Simulation summary

Task: estimate the PBE result for Sn substituting for Ga (site 1 of 5) in Ga5AlP6 (P3m1) (20% Sn).
Answer: a-axis lattice constant 3.911 Å, lattice constant c 20.05 Å, average bond length at the dopant site (4 nearest neighbors) 2.657 Å and relative variation of the volume per atom 6.145 %

Task: estimate the PBEsol result for bcc iron(110) (Im-3m, No. 229) (film thickness 5.9 Å).
Answer: surface formation energy 2.93 J/m2
In experiments on Fe (bcc, Im-3m), the mean surface energy is 2.1 J/m².

Task: estimate the PBEsol result for Ge2SnN4 (P21/m, No. 11).
Answer: electron effective mass 0.17 mₑ

Q: What does LDA give for a neutral Y interstitial in YSe (I4/mmm) (under -2% of biaxial strain in the (001) plane, 32-atom cell)?
A: The D(E) averaged from about 0.4 eV below to about 0.4 eV above EF is 0.486 states/eV per atom.

Q: What does PBE give for PbSiGe2 (R3m, No. 160)?
A: The lowest zone-center optical phonon frequency (negative if imaginary) is 46.27 cm⁻¹.

Q: What does PET-OMat-S (machine-learned potential) give for anti-NiAs-type niobium nitride?
A: The cell volume per atom is 10.9 Å^3/atom.
In the lab, NbN (P63/mmc) shows a volume of 10.55 Å³/atom (diffraction).

Q: What does EAM (force field) give for TaAg3(111) (Pm-3m, No. 221) (film thickness 7.2 Å)?
A: The surface formation energy is 1.06 J/m2.

Task: estimate the r2SCAN+rVV10 result for a 2D form of SnPtS2Se2 (Pm, No. 6) (layer count 2) (remark: doubtful).
Answer: EA 4.61 eV